According to r²SCAN, AlZnLa (space group Imm2, orthorhombic) (biaxial ε_∥ = -1%, (001) plane) has a volume of 22.8 Å³ per atom.
According to GGA-PBEsol, ordered Ta0.5Nb0.5Al2 (space group F-43m, cubic) has an energy of formation of -0.21 eV per atom.
At the HSE level, ZrFe4Si3 (space group P4/mmm, tetragonal) shows an energy of formation of 0.00 eV per atom.
According to r2SCAN+D3(BJ), Sn3S5Te (space group Cm) (on the lattice of W3S5Te) (remark: without LO-TO splitting) has a top optical phonon of 400 cm⁻¹.
At the WC level, RbCsTe (space group F-43m, cubic) shows a shear modulus (Hill average) of 5.11 GPa, a Young's modulus (Hill average) of 13.50 GPa, an elastic constant C11 of 21.26 GPa, an elastic constant C12 of 8.22 GPa and an elastic constant C44 of 4.34 GPa.
According to r²SCAN, Cu3Sr2Ge (space group R-3m, rhombohedral) has a resistivity times mean free path, ρλ (along c) of 10.11 10⁻¹⁶ Ω m².
At the PET-OMAD-S (machine-learned potential) level, AgCuCaBa (space group Amm2, orthorhombic) shows a volume of 28.3 Å³ per atom.
At the HSE level, Bi4O4TeS (space group Cmmm, orthorhombic) shows a lowest optical phonon at the zone centre (negative if imaginary) of -59.65 cm⁻¹.
According to LDA, MgRbSb (space group P4/nmm, tetragonal) has an elastic constant C13 of 16.04 GPa, an elastic constant C33 of 38.55 GPa, an elastic constant C44 of 9.75 GPa, a Poisson's ratio (Hill average) of 0.262, a longitudinal speed of sound in a polycrystal of 3.362 km/s and a transverse speed of sound in a polycrystal of 1.911 km/s.
At the GGA-PBEsol level, Co2LaBGe (space group I4mm, tetragonal) shows a density of states within about 0.4 eV of the Fermi level of 0.594 states/eV per atom.
At the GGA-PBEsol level, CsCl-type PdMn (+2% biaxial strain in (110), no Poisson relaxation) (remark: not the ground state) shows a density of states within about 0.2 eV of the Fermi level of 0.568 states/eV per atom, a spin polarisation near the Fermi level of -51.74 %, a largest spin moment on one atom of 4.005 μB, an energy relative to the unstrained cell of 11.87 meV/atom and a mean in-plane stress, positive in tension of 6.222 GPa. Experiment gives unstrained PdMn (CuAuI type, P4/mmm) an ordered moment of 4.4 μB (for Mn, 298 K, neutron diffraction).
According to HSE, zinc-blende HgSe (space group F-43m) has a volume of 29.6 Å³ per atom. Measurements on it find a volume of 28.07 Å³/atom (diffraction).